CoSi [Pnma, #62] / SCAN / electronic density of states near the Fermi level (within about 0.2 eV): 0.495 states/eV per atom
Mo2WTaN4 [P-3m1, #164], at 12 gigapascals / DFT-r2SCAN / change in cell volume: -2.971 %
ZnYAsO [R-3m, #166] / DFT-PBEsol / min. optical phonon freq. at Γ (imag. as negative): 65.14 1/cm
anatase TiO2 [I41/amd, #141], uniaxial [110] strain of +0.5% / Buckingham (force field) / V/N: 11.3 Å³ per atom [measured: unstrained TiO2 (I41/amd): volume = 12.01 Å³/atom (diffraction)]